First-principles data

| Compound | System | expt. | Method | Computed largest gap near EF [eV] | Computed occupied-unoccupied gap [eV] |
|---|---|---|---|---|---|
| sillimanite (Al₂SiO₅) | As substitutional on O (next to 1 Si), 1 out of 20 | undoped Al2SiO5 (Pnma): band gap = 9.1 eV (single crystal, XPS valence edge plus core-level electron energy loss onset) | r²SCAN+D3(BJ)-ATM | 2.564 | 0.865 |